With r2SCAN meta-GGA, we obtain for Ag1 I2 K1 [No. 164] a volume per atom of 36 A^3/atom. With MACE-MPA-0 (machine-learned potential), we obtain for HfTiO4 [C2/m] (C2/m order with 75% unlike pairs) a volume per atom of 13 A^3/atom. With GGA-PBEsol, we obtain for C5 Mo3 Ta2 [No. 187] a volume per atom of 11 A^3/atom. With PBE+D3(BJ), we obtain for Al1 As1 B2 Sb2 [No. 156] a volume per atom of 19 A^3/atom. With r2SCAN meta-GGA, we obtain for Cd1 Cs4 F12 Ni3 [No. 166] (ε_biax = +1.2% in the (0001) plane) a volume per atom of 17 A^3/atom. When unstrained Cd1 Cs4 F12 Ni3 (R-3m) is measured, the volume is 16.70 Å³/atom (diffraction). Calculations on vacancy-ordered double perovskite K2PtBr6 [Fm-3m] with TPSS yield a volume per atom of 33 A^3/atom. Experimentally, it has a volume of 30.80 Å³/atom (diffraction). With DFT-LDA, we obtain for C1 N1 Nb1 V1 [No. 25] a volume per atom of 11 A^3/atom. Calculations on Nb1 S4 V1 [No. 65] (P = 4 GPa) with DFT-LDA yield a volume per atom of 17 A^3/atom. Calculations on L12 Pt3Al (ε_biax = -0.8% in the (001) plane) with r2SCAN meta-GGA yield a volume per atom of 15 A^3/atom. Calculations on O10 Sb1 Ta3 [No. 99] with PET-OMat-S (machine-learned potential) yield a volume per atom of 19 A^3/atom. With rev-vdW-DF2, we obtain for GeGa2Te4 [R3m] a volume per atom of 27 A^3/atom. With SevenNet-0 (machine-learned potential), we obtain for Ba1 Ge2 O6 Sr1 [No. 123] a volume per atom of 12 A^3/atom. With SevenNet-l3i5 (machine-learned potential), we obtain for Cu1 Gd1 La1 O4 [No. 107] a volume per atom of 14 A^3/atom. With CHGNet 0.3.0 (machine-learned potential), we obtain for Ba2 O6 Ta1 Y1 [No. 123] (uniaxially strained by +2% along [110]) a volume per atom of 16 A^3/atom. Calculations on Al2 Ga1 Sb3 [No. 44] with PET-OMAD-S (machine-learned potential) yield a volume per atom of 29 A^3/atom. With GFN1-xTB (tight binding), we obtain for WSSe [P-6m2] (remark: doubtful: it relaxed to a cell whose proportions differ from the given one's by over 8%) a volume per atom of 18 A^3/atom. Calculations on Al2 Ga3 In1 Sb6 [No. 156] with revPBE+D3(BJ) yield a volume per atom of 30 A^3/atom. Calculations on C1 Hf1 N1 Nb1 [No. 160] with GGA-PBE yield a volume per atom of 12 A^3/atom. Calculations on Ge4 S5 Se2 Te1 [No. 8] with PET-OMat-S (machine-learned potential) yield a volume per atom of 22 A^3/atom. Calculations on Al1 O7 V1 Y2 [No. 8] with GGA-PBEsol yield a volume per atom of 14 A^3/atom. Calculations on cubic perovskite KPbBr3 [Pm-3m] with r2SCAN meta-GGA yield a volume per atom of 41 A^3/atom. With r2SCAN meta-GGA, we obtain for zinc-blende CdSe [No. 216] a volume per atom of 29 A^3/atom. Experiment gives CdSe (P63mc) a volume of 28.05 Å³/atom (diffraction). Calculations on Cd1 Ga1 Os2 Zn4 [No. 166] (P = 16 GPa) with GGA-PBE yield a volume per atom of 14 A^3/atom. Calculations on Br6 Cs2 In1 Y1 [No. 225] with GGA-PBEsol yield a volume per atom of 40 A^3/atom.